Calculated properties

K2LiNpSe4 (space group P2/m) was studied in hybrid DFT (HSE06), where its computed least direct gap equals 1.03 eV.

KCoRhCl6 (space group C2) was studied in hybrid DFT (HSE06), where its computed least direct gap equals 3.56 eV.

Within hybrid DFT (HSE06), SrCuScS$_3$ (space group Cmcm, #63) is found to have a computed least direct gap of 2.12 eV and a computed band gap with spin-orbit coupling of 1.88 eV. Measurements on it find a band gap of 2.24 eV (powder, diffuse reflectance).

NaTl$_2$NpBr$_6$ (space group P2$_1$/c, #14) was studied in r²SCAN+U, where its computed least direct gap equals 2.83 eV and its computed band gap with spin-orbit coupling equals 2.54 eV.

CaMnO$_2$ (space group R$\bar{3}$m, #166) was studied in hybrid DFT (HSE06), where its computed least direct gap equals 4.16 eV.

In$_6$IrO$_{12}$ (space group R$\bar{3}$, #148) was studied in hybrid DFT (HSE06), where its computed least direct gap equals 1.91 eV.

Al$_2$AmTe$_4$ (space group P4/nbm, #125) was studied in hybrid DFT (HSE06), where its computed least direct gap equals 1.32 eV.

SrSnS$_3$ (space group R$\bar{3}$, #148) was studied in hybrid DFT (HSE06), where its computed least direct gap equals 2.79 eV, its computed band gap with spin-orbit coupling equals 2.58 eV and its computed least direct gap with spin-orbit coupling equals 2.76 eV.

Within hybrid DFT (HSE06), Na$_2$MgBr$_4$ (space group Cmmm, #65) is found to have a computed least direct gap of 5.48 eV, a computed band gap with spin-orbit coupling of 5.33 eV and a computed least direct gap with spin-orbit coupling of 5.33 eV.

CuScTeO$_6$ (space group P4$_2$nm, #102) was studied in hybrid DFT (HSE06), where its computed least direct gap equals 2.03 eV and its computed band gap with spin-orbit coupling equals 1.95 eV.

Within hybrid DFT (HSE06), Cs$_4$Ag$_2$BiSb (space group Amm2, #38) is found to have a computed least direct gap of 1.68 eV, a computed band gap with spin-orbit coupling of 1.46 eV and a computed least direct gap with spin-orbit coupling of 1.58 eV.

Within GW (G₀W₀@r²SCAN), CrO$_2$F$_2$ (space group P2$_1$/c, #14) is found to have a computed least direct gap of 5.51 eV, a quasiparticle weight at valence top of 0.73 and a quasiparticle weight at conduction bottom of 0.74.

Within hybrid DFT (HSE06), K3CeBi2Te6 (space group C2/m, #12) is found to have a computed least direct gap of 2.57 eV.

Within hybrid DFT (HSE06), Bi$_2$OSe$_2$ (space group Cmc2$_1$, #36) is found to have a computed least direct gap of 1.69 eV, a computed band gap with spin-orbit coupling of 0.79 eV and a computed least direct gap with spin-orbit coupling of 1.09 eV.

GaAsO$_4$ (space group I4$_1$md, #109) was studied in hybrid DFT (HSE06), where its computed least direct gap equals 2.39 eV and its computed band gap with spin-orbit coupling equals 2.39 eV.

C$_9$H$_{10}$ (space group P2$_1$/c, #14) was studied in hybrid DFT (HSE06), where its computed least direct gap equals 4.04 eV and its computed band gap with spin-orbit coupling equals 4.04 eV.

Rb$_2$PbHg$_2$Te$_4$ (space group C2/m, #12) was studied in hybrid DFT (HSE06), where its computed least direct gap equals 1.44 eV, its computed band gap with spin-orbit coupling equals 1.03 eV and its computed least direct gap with spin-orbit coupling equals 1.19 eV.

AcUN$_3$ (space group Pm$\bar{3}$m, #221) was studied in hybrid DFT (HSE06), where its computed least direct gap equals 2.11 eV, its computed band gap with spin-orbit coupling equals 1.38 eV and its computed least direct gap with spin-orbit coupling equals 1.90 eV.

MgFe$_2$PdO$_6$ (space group R3, #146) was studied in r²SCAN+U, where its computed least direct gap equals 1.63 eV.

Within hybrid DFT (HSE06), SnV$_2$O$_6$ (space group C2/m, #12) is found to have a computed least direct gap of 1.71 eV.

Sr$_3$Ga$_3$N$_5$ (space group P$\bar{1}$, #2) was studied in GW (G₀W₀@r²SCAN), where its computed least direct gap equals 2.76 eV, its quasiparticle weight at valence top equals 0.76, its quasiparticle weight at conduction bottom equals 0.81, its computed band gap with spin-orbit coupling equals 2.76 eV and its computed least direct gap with spin-orbit coupling equals 2.76 eV.

Within DFT (r2SCAN), Mg$_2$VNi$_3$Sb$_3$ (space group Cc, #9) is found to have a computed least direct gap of 0.43 eV and a computed band gap with spin-orbit coupling of 0.43 eV.

LiMgBrCl2 (space group P21/m) was studied in r²SCAN+rVV10, where its computed least direct gap equals 5.80 eV.

Within DFT (r2SCAN), NaSr$_2$PuO$_6$ (space group P2$_1$/c, #14) is found to have a computed least direct gap of 2.34 eV and a computed band gap with spin-orbit coupling of 1.67 eV.